Task: estimate the RPBE result for a free-standing 2D crystal of VFeCl6 (cell parameters taken from VFeBr6).
Answer: net magnetic moment μ 0.38 μB/atom

Q: What does DFT-PBEsol give for trigonal Ga5AlN6 in No. 156 (under biaxial strain of -1.2% in the (0001) plane)?
A: The E(ε) − E(0) is 4.626 meV/atom and the average in-plane stress (tensile positive) is -5.455 GPa.

Q: What does DFT-PBEsol give for Ta in Im-3m?
A: The atomic volume is 17.7 Å^3/atom.
In experiments on it, the volume is 18.01 Å³/atom (diffraction).

Task: estimate the DFT-PBEsol result for monoclinic zinc metasilicate in No. 8.
Answer: unit-cell parameter a 11.94 Å, b 2.812 Å, cell length c 6.216 Å, volumetric mass density 4.722 g cm⁻³, mean nearest-neighbor separation 1.742 Å and β angle of the conventional unit cell 107.5 degrees
Measurements on ZnSiO3 (amorphous) find a density of 3.86 g/cm³ (glass).

Q: What does GW (G0W0@PBE) give for SnGeO4 in P-421m?
A: The calculated minimum direct band gap is 1.956 eV.

Q: What does DFT-PBE give for tetragonal PbTiO3 in P4mm (-2.25% uniaxial strain along [001], other dimensions held)?
A: The ε(0) is 36.0.
In experiments on unstrained PbTiO3 (tetragonal perovskite, P4mm), the static permittivity is 200 (298 K).

Q: What does DFT-PBE give for rhombohedral ZnSnAsSb in No. 160 (+1% uniaxial deformation along [1-100]) (remark: doubtful)?
A: The DOS near EF (about ±0.2 eV) is 0.046 states/eV per atom.

Task: estimate the DFT (LDA) result for tellurium-I.
Answer: Hill shear modulus 23.97 GPa, aggregate Young's modulus Y (VRH) 60.97 GPa, ΔE (vs. P3121 phase) 0.00 meV/atom and Poisson's ratio (Hill) 0.272
In experiments on Te (P3221), the shear modulus is 16 GPa (trigonal), the Young's modulus is 41 GPa and the Poisson's ratio is 0.33 (hexagonal).

Q: What does PBE+U give for orthorhombic TlCdVO4 in No. 63?
A: The ΔEf is -1.83 eV atom⁻¹.

Task: estimate the DFT-PBE result for a free-standing 2D crystal of Hf3ZrSe8 (uniaxial strain of +1.5% parallel to the shortest primitive vector).
Answer: mean nearest-neighbor separation 2.688 Å, thickness t measured between outermost atomic centres 3.135 Å, minimum first-shell coordination distance d_min of Se 2.684 Å, longest center-to-vertex distance in the Se coordination polyhedron 2.712 Å and resulting in-plane strain in the transverse direction -0.298 %

Task: estimate the PET-OMAD-S (machine-learned potential) result for hexagonal ZrMoN2 in No. 187 (under biaxial strain of -0.5% in the (0001) plane).
Answer: E(ε) − E(0) 0.678 meV/atom and average in-plane stress (tensile positive) -2.067 GPa

Q: What does MACE-MPA-0 (machine-learned potential) give for rhombohedral Al2AsP in No. 166?
A: The compression modulus is 93 GPa.

Task: estimate the SCAN result for Mo2N in I41/amd.
Answer: DOS near EF (about ±0.2 eV) 0.623 states/eV per atom

Q: What does PET-OMAD-S (machine-learned potential) give for LuLaIr6B4 in P6/mmm?
A: The atomic volume is 13.4 Å^3/atom.

Task: estimate the DFT-PBEsol result for double perovskite Ba2ZnMoO6 (under biaxial strain of -0.75% in the (001) plane).
Answer: atomic volume 13.0 Å^3/atom

Task: estimate the DFT-PBE result for monoclinic Ga2Al2Sb3As in No. 8.
Answer: ΔEf -0.20 eV atom⁻¹

Task: estimate the DFT-PBE result for a free-standing 2D crystal of tungsten disulfide (in-plane strain: -2%, biaxial).
Answer: calculated minimum direct band gap 2.110 eV

Task: estimate the DFT-PBEsol result for rhombohedral SbInNi2O6 in No. 146 (under biaxial strain of +3% in the (0001) plane).
Answer: net magnetic moment μ 0.00 μB/atom

Task: estimate the DFT-PBE result for SnSiO4 in C2.
Answer: unit-cell parameter a 9.139 Å, b 5.270 Å, cell length c 9.180 Å, volumetric mass density 3.168 g cm⁻³, mean nearest-neighbor separation 1.768 Å and β angle of the conventional unit cell 91.69 degrees

Q: What does DFT-PBEsol give for cubic Cs2CuAlCl6 in No. 225?
A: The volumetric mass density is 3.972 g cm⁻³, the mean nearest-neighbor separation is 2.608 Å, the unit-cell parameter a is 9.836 Å and the mean Al-site bond distance (CN = 6) is 2.367 Å.

Q: What does SevenNet-0 (machine-learned potential) give for tetragonal WIrCoAl in No. 99 (remark: doubtful: it relaxed to a cell whose proportions differ from the given one's by over 8%; without LO-TO splitting)?
A: The highest phonon wavenumber at q = 0 (without LO–TO splitting) is 354 1/cm.

Task: estimate the rSCAN result for trigonal Mo2SSe3 in No. 156.
Answer: calculated minimum direct band gap 1.253 eV

Q: What does DFT-r2SCAN give for Mn5FeGe2 in Amm2?
A: The DOS near EF (about ±0.2 eV) is 0.604 states/eV per atom, the spin polarization P close to the Fermi level is -25.97 % and the largest atomic spin magnetic moment is 3.599 μB.

Task: estimate the revTPSS result for a sheet of HfTiS2Se2 (-0.8% biaxial strain in its plane).
Answer: electron affinity (EA) 5.46 eV